{"compound": "Ga₃PtY₃Si₂", "space_group": "#189", "method": "SOGGA", "cell volume per atom [Å³/atom]": 18.5}
{"compound": "HgCaCl₂", "space_group": "#166", "method": "r2SCAN meta-GGA", "cell volume per atom [Å³/atom]": 32.9}
{"compound": "AlMo", "space_group": "#194", "method": "r2SCAN meta-GGA", "cell volume per atom [Å³/atom]": 15.4}
{"compound": "HfNbTi2N4", "space_group": "I4/mmm", "method": "DFT (PBEsol)", "cell volume per atom [Å³/atom]": 10.2}
{"compound": "α-oxygen (O)", "system": "P = 4.5 GPa", "method": "rVV10", "cell volume per atom [Å³/atom]": 12.6}
{"compound": "LaBr₂", "space_group": "#160", "system": "biaxially strained by +2.4% in the (0001) plane", "method": "vdW-DF-cx", "cell volume per atom [Å³/atom]": 33.8, "experimental value": "unstrained LaBr2 (P63/mmc): volume = 33.71 Å³/atom (diffraction)"}
{"compound": "Ga₂BAs₃", "space_group": "#119", "system": "biaxially strained by -1.5% in the (001) plane", "method": "DFT (PBEsol)", "cell volume per atom [Å³/atom]": 19.0}
{"compound": "Cd₂SrRb₂S₄", "space_group": "#12", "system": "biaxially strained by -2% in the (001) plane", "method": "r2SCAN+D3(BJ)", "cell volume per atom [Å³/atom]": 27.4}
{"compound": "Li2Te", "space_group": "P4/nmm", "method": "r2SCAN meta-GGA", "cell volume per atom [Å³/atom]": 21.5, "experimental value": "Li2Te (Fm-3m): volume = 22.93 Å³/atom (diffraction)"}
{"compound": "ScAu2Si2", "space_group": "I4/mmm", "method": "vdW-DF-C09", "cell volume per atom [Å³/atom]": 17.6}
{"compound": "cinnabar (HgS)", "space_group": "#154", "system": "+0.75% uniaxial deformation along [0001]", "method": "PET-OMAD-S+D3(BJ) (machine-learned potential)", "cell volume per atom [Å³/atom]": 21.5, "experimental value": "unstrained HgS (P3221): volume = 23.55 Å³/atom (diffraction)"}
{"compound": "NaICl₂", "space_group": "#15", "system": "biaxially strained by +1% in the (001) plane", "method": "PBE0", "cell volume per atom [Å³/atom]": 32.4}